C24H18N4 (P-1): calculated and measured properties

Volume: calculated: r²SCAN+rVV10 9.41 Å³/atom | lab: 10.12 Å³/atom (293 K, diffraction)